DFT results

[HSE06] Mg2SbN3 (Cmc21), on the lattice of Mg2AsN3: computed band gap = 3.2 eV
[MS-PBEl] tetragonal AgCoSc2 (P4/mmm), at a pressure of 6 GPa: computed band gap = 0.0 eV
[MS2] cubic MoWTiTa (F-43m): computed band gap = 0.0 eV
[r²SCAN] monoclinic Bi3SbO2Se4 (Cm): computed band gap = 1.3 eV
[WC] ScZrRh6 (P4/mmm): computed band gap = 0.0 eV
[HISS] tetragonal ZnCsRbO2 (I4mm): computed band gap = 4.0 eV
[DD-RSH-CAM] tetragonal ZnCu2I4 (P-42m): computed band gap = 3.8 eV; vs experiment: ZnCu2I4 (I-42m): band gap = 3.1 eV (film, optical absorption)
[r2SCAN+D3(BJ)-ATM] rhombohedral Cd5S3Te2 (R3m): computed band gap = 0.3 eV; vs experiment: CdS0.6Te0.4 (alloy): optical gap = 1.54 eV (film, direct allowed transition, Tauc plot)
[r²SCAN] SrCu (R-3m), -2% uniaxial strain along [0001]: computed band gap = 0.0 eV
[rVV10] rhombohedral LaScO3 (lanthanum scandate) (R-3), lattice fixed to that of LaYO3: computed band gap = 3.7 eV; vs experiment: unstrained LaScO3 (Pnma): band gap = 6.0 eV (onset of optical conductivity)
[PBEsol] orthorhombic NbTaN2 (Cmc21): computed band gap = 0.0 eV
[TASK] orthorhombic SiH3Br (bromosilane) (Cmc21), at a pressure of 4 GPa: computed band gap = 5.9 eV